{"formula": "Pb3SnS2SeTe", "sg": "I4mm, tetragonal", "xc": "r2SCAN", "formation energy from the elements [eV per atom]": -0.53}
{"formula": "ScYCs2Te4", "sg": "P-3m1, trigonal", "xc": "PBEsol", "formation energy from the elements [eV per atom]": -1.32}
{"formula": "AgSi2Sb2As", "sg": "Cc, monoclinic", "xc": "r²SCAN+rVV10", "remark": "doubtful: it includes the strain energy of another functional's geometry", "formation energy from the elements [eV per atom]": 0.17}
{"formula": "AsS (arsenic monosulfide)", "sg": "F-43m, cubic", "measured": "AsS (realgar (β)): formation enthalpy -30.9 kJ/mol (298 K)", "xc": "MACE-MPA-0 (machine-learned potential)", "remark": "doubtful: it includes the strain energy of another functional's geometry", "formation energy from the elements [eV per atom]": 0.49}
{"formula": "Ga3Rh4Sc", "sg": "Pmmm, orthorhombic", "xc": "PBEsol", "formation energy from the elements [eV per atom]": -0.85}
{"formula": "RuZrSi", "sg": "Pnma, orthorhombic", "xc": "SOGGA", "formation energy from the elements [eV per atom]": -1.00}
{"formula": "TiSe2 (titanium diselenide)", "sg": "P6_3/mmc, hexagonal", "xc": "RPA@r²SCAN", "formation energy from the elements [eV per atom]": -1.08}
{"formula": "ordered Ga2Sb1.5As3.5", "sg": "R3, rhombohedral", "xc": "MS0", "remark": "doubtful: it includes the strain energy of another functional's geometry", "formation energy from the elements [eV per atom]": -0.03}
{"formula": "HgZn3S3Te", "sg": "R3m", "xc": "PET-OMat-S (machine-learned potential)", "formation energy from the elements [eV per atom]": -0.52}
{"formula": "CdSiAs2 (cadmium silicon arsenide)", "sg": "Amm2, orthorhombic", "measured": "CdSiAs2 (I-42d): formation enthalpy -74.5 kJ/mol", "xc": "r2SCAN", "formation energy from the elements [eV per atom]": -0.05}
{"formula": "RhAgSi2", "sg": "P2_1/m, monoclinic", "xc": "LDA", "remark": "doubtful: it includes the strain energy of another functional's geometry", "formation energy from the elements [eV per atom]": -0.28}
{"formula": "AgPSe2", "sg": "R-3m, rhombohedral", "xc": "r2SCAN", "formation energy from the elements [eV per atom]": 0.06}
{"formula": "AlIn3N2Sb2", "sg": "Cm, monoclinic", "xc": "r2SCAN", "formation energy from the elements [eV per atom]": -0.04}
{"formula": "GaRhSrO6", "sg": "P312, trigonal", "xc": "PBEsol", "formation energy from the elements [eV per atom]": -1.39}
{"formula": "ErSeI", "sg": "Pmmn", "xc": "rVV10", "remark": "not the ground state; doubtful: the run may have ended in a false, metastable or unconverged electronic or spin state", "formation energy from the elements [eV per atom]": -1.75}
{"formula": "AuCa4O5", "sg": "I4/m, tetragonal", "xc": "MACE-MPA-0 (machine-learned potential)", "formation energy from the elements [eV per atom]": -2.45}
{"formula": "NiCuSrP2", "sg": "F222, orthorhombic", "case": "F222 atomic arrangement", "xc": "r2SCAN", "formation energy from the elements [eV per atom]": -0.74}
{"formula": "MoBaSbO6", "sg": "P312, trigonal", "xc": "WC", "remark": "doubtful: it includes the strain energy of another functional's geometry", "formation energy from the elements [eV per atom]": -2.07}
{"formula": "Os2LaGe2", "sg": "I4/mmm, tetragonal", "xc": "PBEsol", "formation energy from the elements [eV per atom]": -0.43}
{"formula": "TiPd6Bi", "sg": "P4/mmm", "xc": "BEEF-vdW", "formation energy from the elements [eV per atom]": -0.41}
{"formula": "MgSb2O6 (magnesium antimonate)", "sg": "P-42_1m, tetragonal", "measured": "MgSb2O6 (bystromite (tetragonal), P42/mnm): formation enthalpy -1743 kJ/mol, or -2.007 eV/atom (powder, 298.15 K, high-temperature oxide melt solution calorimetry)", "xc": "SCAN", "formation energy from the elements [eV per atom]": -1.87}
{"formula": "Hf5C4O", "sg": "Immm", "xc": "SevenNet-0 (machine-learned potential)", "formation energy from the elements [eV per atom]": -1.34}
{"formula": "Sr6SSe3Te2", "sg": "C2/m", "xc": "SCAN+rVV10", "remark": "doubtful: it includes the strain energy of another functional's geometry", "formation energy from the elements [eV per atom]": -2.21}
{"formula": "V3Se2Te4", "sg": "P-6m2, hexagonal", "xc": "r²SCAN+rVV10", "formation energy from the elements [eV per atom]": -0.52}
{"formula": "Al3AgNi4", "sg": "P4/mmm, tetragonal", "xc": "PET-OMat-S (machine-learned potential)", "formation energy from the elements [eV per atom]": -0.45}
{"formula": "CuAgCo6", "sg": "C2/m, monoclinic", "xc": "HSE06", "remark": "doubtful: the cell isn't fully relaxed", "formation energy from the elements [eV per atom]": 0.01}
{"formula": "RuNb2", "sg": "P-3m1, trigonal", "xc": "PET-OMat-S (machine-learned potential)", "formation energy from the elements [eV per atom]": -0.21}
{"formula": "RhSrAs", "sg": "P2_13, cubic", "xc": "rMS-RPBEl", "formation energy from the elements [eV per atom]": -0.86}
{"formula": "PdFr2F5", "sg": "P4/mmm, tetragonal", "xc": "r2SCAN", "formation energy from the elements [eV per atom]": -2.34}
{"formula": "NbSnTeS2Se", "sg": "Cm", "xc": "optB88-vdW", "remark": "doubtful: it includes the strain energy of another functional's geometry", "formation energy from the elements [eV per atom]": -0.58}
{"formula": "Mn2CuSe4", "sg": "C2/m, monoclinic", "xc": "HSE06", "formation energy from the elements [eV per atom]": -0.53}
{"formula": "RuLiO3", "sg": "R3c, rhombohedral", "xc": "r2SCAN", "formation energy from the elements [eV per atom]": -1.46}